Q: What does r²SCAN+rVV10 give for zinc telluride?
A: The average volume per atom is 28.2 Å³/atom.
Experimentally, it has a volume of 28.08 Å³/atom (diffraction).

Task: estimate the HSE06 result for the (110) BeZnS2 surface (I-42d, No. 122) (5.4 Å film).
Answer: computed minimum vertical band gap 3.693 eV